{"formula": "IrNi4", "sg": "No. 87", "xc": "PET-OMat-S (machine-learned potential)", "remark": "without LO-TO splitting", "maximum zone-center phonon frequency (no LO-TO splitting) [cm⁻¹]": 254}
{"formula": "Cu2HfS3", "sg": "No. 11", "xc": "PBEsol", "remark": "without LO-TO splitting", "maximum zone-center phonon frequency (no LO-TO splitting) [cm⁻¹]": 405}
{"formula": "CuF6LiSr", "sg": "No. 149", "case": "+1.5% uniaxial strain parallel to [1-100]", "xc": "r²SCAN", "remark": "without LO-TO splitting", "maximum zone-center phonon frequency (no LO-TO splitting) [cm⁻¹]": 518}
{"formula": "Hg2MgTe3", "sg": "No. 156", "xc": "PET-OMAD-S (machine-learned potential)", "remark": "without LO-TO splitting", "maximum zone-center phonon frequency (no LO-TO splitting) [cm⁻¹]": 242}
{"formula": "Al3As2P", "sg": "No. 119", "case": "at 3 GPa", "xc": "r²SCAN", "remark": "without LO-TO splitting", "maximum zone-center phonon frequency (no LO-TO splitting) [cm⁻¹]": 450}
{"formula": "Pd10TaZr", "sg": "No. 12", "xc": "PBEsol", "remark": "without LO-TO splitting", "maximum zone-center phonon frequency (no LO-TO splitting) [cm⁻¹]": 223}
{"formula": "Ba2Tl2O5", "sg": "Ima2", "case": "-2.4% biaxial strain in the (001) plane", "xc": "r²SCAN", "remark": "without LO-TO splitting", "maximum zone-center phonon frequency (no LO-TO splitting) [cm⁻¹]": 593}
{"formula": "MgMnSn", "sg": "No. 129", "xc": "r²SCAN", "remark": "without LO-TO splitting", "maximum zone-center phonon frequency (no LO-TO splitting) [cm⁻¹]": 227}
{"formula": "AsCl2Br", "sg": "P1", "xc": "PET-OMat-S+D3(BJ) (machine-learned potential)", "remark": "without LO-TO splitting", "maximum zone-center phonon frequency (no LO-TO splitting) [cm⁻¹]": 343}
{"formula": "Hf5Si", "sg": "No. 155", "xc": "PET-OMat-S (machine-learned potential)", "remark": "without LO-TO splitting", "maximum zone-center phonon frequency (no LO-TO splitting) [cm⁻¹]": 313}
{"formula": "Au2InSbSn", "sg": "No. 156", "xc": "PET-OMat-S (machine-learned potential)", "remark": "without LO-TO splitting", "maximum zone-center phonon frequency (no LO-TO splitting) [cm⁻¹]": 129}
{"formula": "CsO", "sg": "No. 64", "case": "+1.5% uniaxial strain parallel to [010]", "xc": "r²SCAN", "remark": "without LO-TO splitting", "maximum zone-center phonon frequency (no LO-TO splitting) [cm⁻¹]": 822, "experiment": "unstrained CsO (Immm): highest zone-centre phonon 742.5 cm⁻¹ (powder, Raman)"}
{"formula": "BrFSn", "sg": "No. 12", "case": "at 6 GPa", "xc": "LDA", "remark": "without LO-TO splitting", "maximum zone-center phonon frequency (no LO-TO splitting) [cm⁻¹]": 280}
{"formula": "MnSi2", "sg": "P6422", "xc": "PBEsol", "remark": "without LO-TO splitting", "maximum zone-center phonon frequency (no LO-TO splitting) [cm⁻¹]": 470}
{"formula": "AlB4Mo", "sg": "No. 191", "case": "uniaxial [1-100] strain of -2.4%, laterally clamped", "xc": "r²SCAN", "remark": "without LO-TO splitting", "maximum zone-center phonon frequency (no LO-TO splitting) [cm⁻¹]": 969}
{"formula": "Ba2SnOS3", "sg": "Immm", "xc": "PBEsol", "remark": "without LO-TO splitting", "maximum zone-center phonon frequency (no LO-TO splitting) [cm⁻¹]": 499}
{"formula": "As3Ga7N2P2", "sg": "No. 160", "case": "+1.5% biaxial (0001) strain at constant perpendicular cell length", "xc": "PET-OMat-S (machine-learned potential)", "remark": "without LO-TO splitting", "maximum zone-center phonon frequency (no LO-TO splitting) [cm⁻¹]": 553}
{"formula": "Ca2O7SrZr2", "sg": "No. 139", "xc": "r2SCAN+D3(BJ)", "remark": "without LO-TO splitting", "maximum zone-center phonon frequency (no LO-TO splitting) [cm⁻¹]": 758}
{"formula": "Li2GaScO4", "sg": "P2/m", "xc": "r²SCAN", "remark": "without LO-TO splitting", "maximum zone-center phonon frequency (no LO-TO splitting) [cm⁻¹]": 604}
{"formula": "AgCu2Ga", "sg": "No. 123", "xc": "PBEsol", "remark": "doubtful: differences from other cells or methods may come from unequal k-meshes, smearings or other settings; without LO-TO splitting", "maximum zone-center phonon frequency (no LO-TO splitting) [cm⁻¹]": 214}
{"formula": "AlB2-type BaGa2", "xc": "rev-vdW-DF2", "remark": "without LO-TO splitting", "maximum zone-center phonon frequency (no LO-TO splitting) [cm⁻¹]": 193}
{"formula": "GeO6TiZn2", "sg": "No. 146", "xc": "PBE0+SOC", "remark": "without LO-TO splitting", "maximum zone-center phonon frequency (no LO-TO splitting) [cm⁻¹]": 789}
{"formula": "CGa2S", "sg": "No. 115", "xc": "r²SCAN", "remark": "doubtful: two programs disagree under PBEsol; without LO-TO splitting", "maximum zone-center phonon frequency (no LO-TO splitting) [cm⁻¹]": 647}
{"formula": "Bi2CaZr", "sg": "No. 166", "case": "uniaxial [1-100] strain of +2.4%, laterally clamped", "xc": "PET-OMat-S (machine-learned potential)", "remark": "without LO-TO splitting", "maximum zone-center phonon frequency (no LO-TO splitting) [cm⁻¹]": 166}